Calculated properties

## tetragonal SnZnCdMgS4 (I-4, no. 82)
GGA-PBEsol results
calculated band gap: 0.88 eV

## monoclinic Al2Ga3N2As3 (Cm, no. 8)
SevenNet-0 (machine-learned potential) results
remark: without LO-TO splitting
highest Γ-point phonon frequency: 520 1/cm

## Pd3Sn7 (Im-3m)
r²SCAN results
mass density: 8.415 g/cc
average nearest-neighbor distance: 2.828 Å
unit-cell parameter a: 9.683 Å
average Sn-site bond length (first coordination sphere): 2.949 Å

## tetragonal dichromium nitride (I41/amd, no. 141)
GGA-PBEsol results
mean atomic volume: 9.3 Å³ per atom
observed: Cr2N (P-31m): volume = 9.97 Å³/atom (diffraction)

## Sc5Sb4Se (I4/m), -0.75% uniaxial strain along [100]
PET-OMAD-S (machine-learned potential) results
mean atomic volume: 23.4 Å³ per atom

## hexagonal ZnNi6Sc (P-6m2, no. 187)
rev-vdW-DF2 results
magnetic moment: 0.17 Bohr magnetons per atom

## SnPb2STe2 (C2/m), C2/m order
r²SCAN results
mean atomic volume: 31.3 Å³ per atom

## triclinic SnZnCu2S2Se2 (P1, no. 1), P1 ordered phase, 67% dissimilar pairs
r²SCAN results
calculated band gap: 0.31 eV

## hexagonal Pd3NbGe2 (P63/mmc, no. 194)
SOGGA results
near-Fermi-level density of states (DOS, window half-width ≈ 0.4 eV): 0.687 states/eV per atom

## orthorhombic ZrWS4 (Cmm2, no. 35)
HSE06+D3(BJ) results
remark: doubtful: it includes the strain energy of another functional's geometry
formation energy from the elements: -1.15 eV atom⁻¹

## rhombohedral La2CF2 (R-3m, no. 166)
HSE06+D3(BJ) results
calculated band gap: 1.47 eV

## hexagonal Sn2GePb (P-6m2, no. 187), (10-10) in-plane biaxial strain of +1.6%, no out-of-plane cell relaxation
GGA-PBEsol results
near-Fermi-level density of states (DOS, window half-width ≈ 0.2 eV): 0.204 states/eV per atom
strain energy: 4.462 meV atom⁻¹
mean in-plane normal stress in the tension-positive convention: 1.444 GPa

## OsGa2 (Fddd)
r²SCAN results
mean atomic volume: 14.1 Å³ per atom

## cubic argon (Fm-3m, no. 225), under 2 GPa pressure
DD-RSH-CAM results
calculated minimum vertical band gap: 14.54 eV
observed: Ar (fcc, Fm-3m) at ambient pressure: band gap = 14.15 eV

## trigonal Al4Fe3Mn2 (P-3m1, no. 164), under 8 GPa pressure
LDA results
near-Fermi-level density of states (DOS, window half-width ≈ 0.2 eV): 0.942 states/eV per atom
DOS spin polarization near E_F: -18.02 %
highest spin moment of any atom: 1.321 μ_B

## rhombohedral Ga3AsTe3 (R3m, no. 160), under 6 GPa pressure
HSE06 results
near-Fermi-level density of states (DOS, window half-width ≈ 0.2 eV): 0.260 states/eV per atom